{"formula": "NbV3O8", "sg": "Cm, #8", "case": "alternating spin-up and spin-down (010) planes", "xc": "r2SCAN meta-GGA", "average volume per atom [Å3/atom]": 12.0}
{"formula": "bcc Cu", "xc": "EAM (force field)", "average volume per atom [Å3/atom]": 12.6, "measured": "Cu (Fm-3m): volume 11.81 Å³/atom (diffraction)"}
{"formula": "α-Na2Ti3Cl8", "xc": "SevenNet-0 (machine-learned potential)", "average volume per atom [Å3/atom]": 23.8, "measured": "volume 24.20 Å³/atom (diffraction)"}
{"formula": "Sr2PbTiO6", "sg": "P4/mmm, #123", "xc": "r2SCAN meta-GGA", "average volume per atom [Å3/atom]": 13.6}